With SevenNet-l3i5 (machine-learned potential), we obtain for monoclinic PtNi3Ge4 (Pm) a lowest optical phonon frequency at Γ (imaginary shown as negative) of 78.95 cm⁻¹.

With DFT-r2SCAN, we obtain for monoclinic HfNbTi2O8 (Cm) ((100)-plane biaxial strain: -0.8%) (remark: doubtful) a density of states within about 0.4 eV of the Fermi energy of 0.294 states/eV per atom.

Calculations on cubic WO3 (Pm-3m) ((001)-plane biaxial strain: +3%) with DFT-PBEsol yield a lowest optical phonon frequency at Γ (imaginary shown as negative) of -392.3 cm⁻¹.

With r²SCANh, we obtain for orthorhombic GeSi2 (Imm2) (pressurized to 2 GPa) a calculated band gap Eg of 1.17 eV.

With DFT-PBE, we obtain for rhombohedral Zr3PtS8 (R-3m) a calculated band gap Eg of 0.47 eV.

With rev-vdW-DF2, we obtain for trigonal CrSSe (P3m1) ((0001)-plane biaxial strain: -0.5%) a magnetization M of 0.71 Bohr magnetons per atom.

Calculations on trigonal MgZnO2 (P3m1) with GW (G0W0 from PBE) yield a calculated band gap Eg of 3.41 eV. As measured, MgZnO2 (alloy, P63mc) has a band gap of 4.5 eV (film).

Calculations on orthorhombic TaTi2NbSi8 (Amm2) with DFT-PBE yield a density of states within about 0.4 eV of the Fermi energy of 0.418 states/eV per atom.

Calculations on Cs3Rb3O2Br2 (Fmmm) (+3% biaxial strain in the (001) plane) with DFT-PBE yield a volume per atom of 39.6 A^3/atom.

Calculations on Ba2SrTi3O9 (Pmm2) (+2% uniaxial strain along [010], other dimensions held) with rigid-ion Morse (force field) (remark: doubtful) yield a lowest optical phonon frequency at Γ (imaginary shown as negative) of 98.62 cm⁻¹.

Calculations on tetragonal IrNi2Cu (P4/mmm) with DFT-PBE yield a magnetization M of 0.40 Bohr magnetons per atom.

With HSE06@PBE, we obtain for monoclinic SnPtS4 (P2/m) a calculated minimum direct energy gap of 1.697 eV.

With DFT-PBEsol, we obtain for a freestanding sheet of Bi3SbTe6 (ε_biax = +1% in plane) an average nearest-neighbor distance of 3.051 Å, a vertical distance between the top and bottom atoms of 7.409 Å, a smallest first-neighbour distance of antimony of 2.958 Å and a longest Sb–X distance (X = first-shell neighbor) of 3.199 Å.

With DFT-r2SCAN, we obtain for monoclinic NiWO4 (P2/c) (AFM stacking of FM (001) layers) a maximum local spin moment of 1.657 μB and a total energy relative to the FM-initialised calculation of -5.32 meV per Ni atom. Experimentally, NiWO4 (P2/c) has an ordered moment of 2.25 μB (for Ni, by neutron diffraction, on a single crystal).

With DFT-PBEsol, we obtain for tetragonal Na2MgZnAs2 (P-4m2) ((001)-plane biaxial strain: +2%) a volume per atom of 21.7 A^3/atom.

Calculations on orthorhombic Au2Cu2In3Sn (Pmm2) ((010)-plane biaxial strain: +1%) with PET-OMat-S (machine-learned potential) yield a strain energy of 0.782 meV per atom and an average in-plane normal stress (+ tensile, − compressive) of 0.607 GPa.